HgGa4As4S (space group I-4) | r²SCAN | cell volume per atom: 23 Å³/atom
HgCd4S5 (space group R3m) | HSE06+D3 | cell volume per atom: 25 Å³/atom
Gd2NCl2 (space group P-3m1) | r2SCAN+rVV10 | cell volume per atom: 21 Å³/atom
TlSc11Al12N24 (space group Pm) | r²SCAN | cell volume per atom: 12 Å³/atom
YInS3 (space group P212121) | r²SCAN | cell volume per atom: 22 Å³/atom
LaSbO3 (space group P2_1/m) | r²SCAN | cell volume per atom: 16 Å³/atom
MgTa2O4 (space group Pnnm) | r²SCAN | cell volume per atom: 11 Å³/atom
LuBiO3 (space group R3c) | HSE06 | cell volume per atom: 16 Å³/atom
sulvanite Cu3VS4 (space group P-43m) | r²SCAN | cell volume per atom: 19 Å³/atom [measured: volume 19.59 Å³/atom (diffraction)]
Ti3C2As (space group P6_3/mmc) | PBEsol | cell volume per atom: 12 Å³/atom
La2SiO4(CN2) (space group P2_1/c) | r²SCAN | cell volume per atom: 13 Å³/atom
Pt5Cu2Sn (space group Pbam) | r²SCAN | cell volume per atom: 15 Å³/atom
LaBiTe (space group P4/nmm) | r²SCAN | cell volume per atom: 33 Å³/atom
SiS2 (space group P2_1/c) | rev-vdW-DF2 | cell volume per atom: 23 Å³/atom [measured: SiS2 (I-42d): volume 21.34 Å³/atom (diffraction)]
Mg2V2O7 (space group C2/c) | r²SCAN | cell volume per atom: 13 Å³/atom [measured: Mg2V2O7 (P-1): volume 12.13 Å³/atom (diffraction)]
CuAlP2S6 (space group R3) | HSE06+D3 | cell volume per atom: 19 Å³/atom